First-principles data

Q: What does GFN1-xTB (tight binding) give for NbSi5C6 [P3m1]?
A: The elastic stiffness c33 is 370.3 GPa and the elastic stiffness c44 is 73.54 GPa.

Task: estimate the DFT-PBE result for Ti2PBr [P-6m2] (-1% biaxial strain in the (0001) plane).
Answer: density of states within about 0.2 eV of the Fermi energy 0.556 states/eV per atom, ⟨v_F⟩ 2.396 10⁵ m/s, energy relative to the unstrained structure 2.031 meV per atom and average in-plane stress (σ_xx + σ_yy)/2 (tensile > 0) -1.835 GPa

Q: What does DFT (r2SCAN) give for trigonal Sn2NiAu [P3m1, No. 156]?
A: The formation enthalpy is -0.19 eV atom⁻¹.

Q: What does PET-OMat-S (machine-learned potential) give for TaWCo4 [F-43m]?
A: The volume per atom is 12.3 Å3/atom.

Task: estimate the DFT-PBE result for tetragonal CdMg2PI2Cl [P4/mmm, No. 123].
Answer: volume per atom 27.0 Å3/atom

Q: What does MS2 give for monoclinic Ge2COS [Cc, No. 9] ((001)-plane biaxial strain: -1.5%)?
A: The theoretical energy gap is 1.95 eV.

Task: estimate the HSE06@PBE result for orthorhombic Ca3GeS [Imma, No. 74].
Answer: theoretical lowest direct bandgap 1.204 eV

Task: estimate the MACE-MPA-0 (machine-learned potential) result for Pb3HgMgTe5 [R3m].
Answer: volume per atom 32.3 Å3/atom

Q: What does WC give for zinc-blende ruthenium nitride?
A: The volume per atom is 11.5 Å3/atom.

Task: estimate the DFT-PBE result for rhombohedral Ti6HfC7 [R-3m, No. 166] (at p = 12 GPa).
Answer: relative volume change -4.373 %

Task: estimate the PBE+D3 result for monoclinic ordered SnS1.5Se0.5 [Cm, No. 8] ((100)-plane biaxial strain: +1.5%).
Answer: energy relative to the unstrained structure 4.298 meV per atom and average in-plane stress (σ_xx + σ_yy)/2 (tensile > 0) 1.884 GPa

Q: What does PET-MAD-S 1.6 (machine-learned potential) give for NbTiGa6 [C2/m]?
A: The formation enthalpy is -0.37 eV atom⁻¹.

Q: What does PBE+D3(BJ) give for orthorhombic GaB7N4P4 [Pmm2, No. 25] (at p = 1 GPa)?
A: The volume per atom is 12.1 Å3/atom.

Q: What does DFT-PBE give for tetragonal BiCd2Ba2AsF2 [P4mm, No. 99] ((001)-plane biaxial strain: -0.5%)?
A: The hole effective mass (harmonic mean over directions) is 0.247 mₑ, the energy relative to the unstrained structure is 0.274 meV per atom and the average in-plane stress (σ_xx + σ_yy)/2 (tensile > 0) is -0.364 GPa.

Task: estimate the DFT-PBEsol result for trigonal MoTiCN [P3m1, No. 156].
Answer: density of states within about 0.2 eV of the Fermi energy 0.369 states/eV per atom

Q: What does DFT-PBEsol give for tetragonal BiLiCs2I6 [P4/mmm, No. 123] (remark: without LO-TO splitting)?
A: The ω_max(Γ) is 189 1/cm.

Q: What does hybrid DFT (HSE06) give for rhombohedral ordered HgTe0.5S0.5 [R-3m, No. 166]?
A: The theoretical energy gap is 0.00 eV.

Task: estimate the DFT-PBEsol result for NaTl-type lithium aluminide (remark: doubtful).
Answer: volume per atom 15.8 Å3/atom

Q: What does GFN1-xTB (tight binding) give for 3R-MoSe2 [R3m] (-2% biaxial strain in the (0001) plane) (remark: doubtful: it relaxed to a cell whose proportions differ from the given one's by over 8%)?
A: The energy relative to the unstrained structure is 8.025 meV per atom and the average in-plane stress (σ_xx + σ_yy)/2 (tensile > 0) is -3.300 GPa.

Q: What does DFT-PBE give for tetragonal NbZrN2 [P4/mmm, No. 123] (-3% axial strain along [110] at fixed cross-section) (remark: doubtful)?
A: The energy relative to the unstrained structure is 21.20 meV per atom.

Task: estimate the DFT-PBEsol result for cubic Al2RhRu [Fm-3m, No. 225].
Answer: density of states within about 0.2 eV of the Fermi energy 0.288 states/eV per atom, ⟨v_F⟩ 7.902 10⁵ m/s, G_VRH 127.4 GPa, Young's modulus E in the Hill approximation 320.0 GPa, elastic stiffness c11 392.2 GPa and elastic stiffness c12 130.9 GPa

In the lab, FeBaO3 (R3m) shows a volume of 13.08 Å³/atom (293 K, diffraction).
Q: What does DFT (r2SCAN) give for cubic FeBaO3 [Pm-3m, No. 221] (FM ordering)?
A: The volume per atom is 12.2 Å3/atom.

Q: What does rVV10 give for TlPbI3 [Pm-3m] (at 2 GPa)?
A: The hole effective mass (harmonic mean over directions) is 0.086 mₑ.

Task: estimate the SCAN result for CuPt-ordered GaAlAs2 [R3m] (+3% uniaxial strain along [1-100]).
Answer: theoretical lowest direct bandgap 0.874 eV

Q: What does PET-OMat-S (machine-learned potential) give for PdNi3Si2 [P-3m1]?
A: The K_0 is 188 GPa.

Q: What does PBEsol0 give for tetragonal ordered PbZr0.5Ti0.5O3 [I4mm, No. 107] ((001)-plane biaxial strain: -1.5%)?
A: The theoretical energy gap is 4.00 eV.

Task: estimate the DFT-PBE result for tetragonal RuHfSr2O6 [I4/m, No. 87].
Answer: volume per atom 13.2 Å3/atom

Q: What does BLYP give for hexagonal Ti4CP2 [P-62m, No. 189] (remark: doubtful: it includes the strain energy of another functional's geometry)?
A: The formation enthalpy is -1.01 eV atom⁻¹.

Task: estimate the PET-OMAD-S (machine-learned potential) result for hexagonal PbVS2 [P63/mmc, No. 194].
Answer: formation enthalpy -0.84 eV atom⁻¹

Q: What does PET-OMat-S (machine-learned potential) give for As2P5Br3 [Cm] (remark: doubtful: it includes the strain energy of another functional's geometry)?
A: The formation enthalpy is -0.04 eV atom⁻¹.

When unstrained WSe2 (P63/mmc) is measured, the volume is 20.26 Å³/atom (diffraction).
Q: What does PBE+D3(BJ) give for 2H-tungsten diselenide [P63/mmc, No. 194] ((0001)-plane biaxial strain: +1%)?
A: The volume per atom is 20.2 Å3/atom.

Q: What does RPBE give for a two-dimensional crystal of zirconium nitride bromide?
A: The hole effective mass (harmonic mean over directions) is 1.845 mₑ.